Computed values

Compound  Space group  Case  Functional  Remark  Result  experimental value
PZT 50/50  Cm  Sb atom occupying a Zr lattice site (SbZr), substituted fraction x = 1/4  hybrid DFT (HSE06)  -  computed largest energy gap near the Fermi level 2.922 eV; computed E_LUMO − E_HOMO 0.000 eV  -
kesterite CZGS  I-4  -  DFT-PBEsol  -  computed largest energy gap near the Fermi level 0.652 eV; computed E_LUMO − E_HOMO 0.652 eV  band gap 2.25 eV (single crystal, spectroscopic ellipsometry at room temperature)
SrPd2S4  P21/m  -  DSH  -  computed largest energy gap near the Fermi level 1.870 eV; computed E_LUMO − E_HOMO 1.870 eV  -
HfTi3Si2C6  P3m1  neutral Si-on-Ti antisite (SiTi) (site 3 of 3), 48 atoms per supercell  DFT (r2SCAN)  -  computed largest energy gap near the Fermi level 1.155 eV; computed E_LUMO − E_HOMO 1.155 eV  -
tritin tetroxide  P21/c  Lu atom occupying a Sn lattice site (LuSn) (3-fold site), substituted fraction x = 1/12  optB86b-vdW  -  computed largest energy gap near the Fermi level 1.159 eV; computed E_LUMO − E_HOMO 0.000 eV  Sn3O4 (P21/c): band gap 2.46 eV (powder, nanostructure, UV-vis diffuse reflectance)
RbScGeBr6  P312  Cd atom occupying a Sc lattice site (CdSc), substituted fraction x = 1/6  DFT-PBEsol  -  computed largest energy gap near the Fermi level 2.517 eV; computed E_LUMO − E_HOMO 0.000 eV  -
Rb3NiO2  P42/mnm  Co substituting for Ni, 1 in 4  HISS  -  computed largest energy gap near the Fermi level 2.995 eV; computed E_LUMO − E_HOMO 2.995 eV; net spin magnetization integrated over the cell 5 μ_B; largest single-site spin moment (m_max) 1.867 μ_B  -
Cs2CdS2  Ibam  Cl substituting for S, 1 in 12  DFT (LDA)  doubtful: the moment doesn't fit the electron count, so bands are partly filled on this k-mesh  computed largest energy gap near the Fermi level 1.216 eV; computed E_LUMO − E_HOMO 0.000 eV  -
Ga2Al4AsSb5  P3m1  -  DSH  -  computed largest energy gap near the Fermi level 0.960 eV; computed E_LUMO − E_HOMO 0.960 eV  -
SrBiNO5  P1  -  r2SCAN+D3(BJ)-ATM  -  computed largest energy gap near the Fermi level 2.315 eV; computed E_LUMO − E_HOMO 2.315 eV  -
MgZn4O5  Immm  Al atom occupying a Zn lattice site (AlZn) (site 1 of 2), substituted fraction x = 1/20  hybrid DFT (HSE06)  -  computed largest energy gap near the Fermi level 2.890 eV; computed E_LUMO − E_HOMO 0.000 eV  Mg0.2Zn0.8O (wurtzite, P63mc): band gap 3.58 eV (film, 300 K, UV-Vis transmittance and reflectance)
copper zinc tin sulfide  I-4  neutral Sn-site vacancy (VSn), 32 atoms per supercell  DFT (LDA)  -  computed largest energy gap near the Fermi level 0.201 eV; computed E_LUMO − E_HOMO 0.000 eV  -
Y3SbO7  Cmcm  Ir atom occupying a Sb lattice site (IrSb), substituted fraction x = 1/4  DD-PBE0  doubtful  computed largest energy gap near the Fermi level 2.625 eV  -
PdSi7O16  P1  intermediate pair configuration  HSEsol  -  computed largest energy gap near the Fermi level 2.105 eV; computed E_LUMO − E_HOMO 1.535 eV; net spin magnetization integrated over the cell 2 μ_B; largest single-site spin moment (m_max) 0.770 μ_B  -
Ga5AlP3Sb3  Pmm2  neutral Ga-site vacancy (VGa) (site 4 of 5), 24 atoms per supercell  hybrid DFT (HSE06)  doubtful  computed largest energy gap near the Fermi level 0.816 eV; net spin magnetization integrated over the cell 0.500 μ_B; largest single-site spin moment (m_max) 0.081 μ_B  -
fergusonite lanthanum niobate  C2/c  Ag atom occupying a Nb lattice site (AgNb), substituted fraction x = 1/4  hybrid DFT (HSE06)  -  computed largest energy gap near the Fermi level 2.614 eV; computed E_LUMO − E_HOMO 2.262 eV  LaNbO4 (C2/c): optical gap 4.35 eV (from a fit that allows for excitons, at an unstated temperature, by diffuse reflectance, on a powder)
wurtz-stannite Li2CdGeO4  -  Hg atom occupying a Cd lattice site (HgCd), substituted fraction x = 1/4  DD-PBE0  -  computed largest energy gap near the Fermi level 4.519 eV; computed E_LUMO − E_HOMO 4.519 eV  -
PtPdS4  P21/c  neutral Pt-on-Pd antisite (PtPd), 24 atoms per supercell  revPBE0  -  computed largest energy gap near the Fermi level 2.002 eV; computed E_LUMO − E_HOMO 2.002 eV  -
Cd2HgS2Se  I-4m2  As atom occupying a S lattice site (AsS), substituted fraction x = 1/10  hybrid DFT (HSE06)  -  computed largest energy gap near the Fermi level 0.746 eV; computed E_LUMO − E_HOMO 0.000 eV; largest single-site spin moment (m_max) 0.206 μ_B  -
delafossite ScAgO2  R-3m  H atom occupying an O lattice site (HO), substituted fraction x = 1/26  DFT-PBEsol  -  computed largest energy gap near the Fermi level 2.226 eV; computed E_LUMO − E_HOMO 0.000 eV  undoped ScAgO2 (R-3m): optical gap 3.8 eV (powder, diffuse reflectance)
Cd5Hg3Se6Te2  P1  neutral Se-site vacancy (VSe) (site 1 of 6), 32 atoms per supercell  TPSS  -  computed largest energy gap near the Fermi level 0.775 eV; computed E_LUMO − E_HOMO 0.775 eV  -
SrCuSeF  P4/nmm  Na substituting for Sr, 12.5% Na  DFT-PBEsol  -  computed largest energy gap near the Fermi level 1.346 eV; computed E_LUMO − E_HOMO 0.000 eV  SrCuSeF (P4/nmm): band gap 2.8 eV (film, UV-vis-NIR optical transmission)
ScIn2GaN4  R3m  P atom occupying a N lattice site (PN) (next to 3 Ga and 3 In), x_P = 6.25%  DFT-PBEsol  -  computed largest energy gap near the Fermi level 0.310 eV; computed E_LUMO − E_HOMO 0.310 eV  -
Rb2PdI2Br4  I4/mmm  -  RS-DDH  -  computed largest energy gap near the Fermi level 1.303 eV; computed E_LUMO − E_HOMO 1.303 eV  -